Calculated properties

Within r2SCANh, Hf2ZrS3Se3 (P3m1) (+1.5% biaxial strain in the (0001) plane) is found to have a calculated E_gap of 1.22 eV.

Within GW (G₀W₀@PBE), lanthanum orthoniobate (P-4m2, no. 115) (at 12 GPa) is found to have a calculated E_gap of 2.33 eV. As measured, LaNbO4 (C2/c) has an optical gap of 4.35 eV (from a fit that allows for excitons, at an unstated temperature, by diffuse reflectance, on a powder).

Al2GaInN4 (Pm, no. 6) was studied in GW (G₀W₀@PBE), where its calculated E_gap equals 2.81 eV.

Within vdW-DF-cx, GeSnSe2Te (R3m, no. 160) is found to have a calculated E_gap of 0.00 eV.

Sb4SeTe5 (Cm) (at 2 GPa) was studied in r2SCAN+rVV10 (remark: doubtful: the gap is so narrow that the bands may be crossed or inverted), where its calculated E_gap equals 0.13 eV.

Within LDA, ordered Hf0.5Zr0.5O2 (Pmmn, no. 59) is found to have a calculated E_gap of 4.16 eV.

Within PBEsol, ordered Ta0.75Nb0.25Co2 (R3m, no. 160) (spins alternating (11-20) planes) is found to have a calculated E_gap of 0.00 eV.

NbSbBr (P-6m2, no. 187) (+1% biaxial strain in the (0001) plane) was studied in MS2, where its calculated E_gap equals 0.00 eV.

Within PBEsol, NbMoN2 (P-6) is found to have a calculated E_gap of 0.00 eV.

Within revPBE, ordered In0.5Ga0.5N (P3m1, no. 156) (+4.5% biaxial strain in the (0001) plane) is found to have a calculated E_gap of 0.36 eV. Experiment gives In0.5Ga0.5N (alloy, wurtzite, P63mc) a band gap of 1.75 eV (film, 295 K, optical absorption).

Within GLLB-SC, ZrSn2S6 (P-3m1, no. 164) (on the lattice of Sn2PtS6) is found to have a calculated E_gap of 1.33 eV.

AuLiO2 (C2/c, no. 15) was studied in PBE+D4, where its calculated E_gap equals 1.18 eV.

GePbC2 (P3m1, no. 156) was studied in LDA, where its calculated E_gap equals 0.00 eV.

Within GW (G₀W₀@PBE), cubic barium metatitanate (Pm-3m, no. 221) is found to have a calculated E_gap of 3.05 eV. When it is measured, the band gap is 3.41 eV (thermal gap from high-temperature equilibrium conductivity (above 600 C), conductivity minimum vs PO2).

Within GLLB-SC, carborundum (Amm2, no. 38) (+3% biaxial strain in the (001) plane, other dimensions held) is found to have a calculated E_gap of 0.86 eV. Experimentally, unstrained SiC (6H, P63mc) has a band gap of 3.0 eV (300 K).

Within PBEsol, Rb2PtH4 (I4/mmm) is found to have a calculated E_gap of 2.47 eV.

Ge2Si (C2/m, no. 12) was studied in PBEsol, where its calculated E_gap equals 0.26 eV.

Within PBE, VTiGeSi3 (C2, no. 5) (-3.6% uniaxial strain along [100]) is found to have a calculated E_gap of 0.00 eV.

Within PBEsol, Nb2ZrPb3O9 (Cmmm, no. 65) (+1.6% biaxial strain in the (001) plane) is found to have a calculated E_gap of 0.00 eV.

CdPbGeS4 (I-4, no. 82) was studied in PBE0@PBE, where its calculated E_gap equals 3.52 eV.

Within GW (G₀W₀@PBEsol), CuAu-ordered Al0.5Ga0.5N is found to have a calculated E_gap of 4.56 eV.

CuCdGaO3 (P3m1) was studied in SCAN, where its calculated E_gap equals 0.00 eV.

α-selenium(I) bromide (+1.6% biaxial strain in the (010) plane) was studied in HSE06@PBE, where its calculated E_gap equals 1.65 eV.

Within PBE, Cu2Au (Fm-3m, no. 225) is found to have a calculated E_gap of 0.00 eV.

Within PBE, Ni2PtCoSi4 (P21/m, no. 11) (+1.6% biaxial strain in the (001) plane, other dimensions held) is found to have a calculated E_gap of 0.00 eV.

ordered AgCl0.5Br0.5 (Fd-3m, no. 227) was studied in PBE+D3(BJ), where its calculated E_gap equals 0.68 eV.

Within PBEsol, Na4H3F (Pm-3m, no. 221) (+1% uniaxial strain along [110]) is found to have a calculated E_gap of 3.64 eV.

ordered Zr0.5Ti0.5O2 (Pmn21, no. 31) (+2% biaxial strain in the (001) plane, other dimensions held) was studied in PBEsol, where its calculated E_gap equals 3.20 eV. As measured, unstrained Zr0.5Ti0.5O2 (alloy, Pbcn) has a band gap of 3.65 eV (diffuse reflectance at room temperature).

Within PBE, Ba2TiSnO6 (Pmm2) (at 12 GPa) (remark: doubtful) is found to have a calculated E_gap of 2.26 eV.

Within PBE, YLa5O9 (P3m1, no. 156) is found to have a calculated E_gap of 3.82 eV.

Within PBEsol, CuAu2Pd2Co (Pm, no. 6) is found to have a calculated E_gap of 0.00 eV.

Within WC, ordered W0.5Mo0.5 (Cmmm, no. 65) (-2.4% biaxial strain in the (001) plane) is found to have a calculated E_gap of 0.00 eV.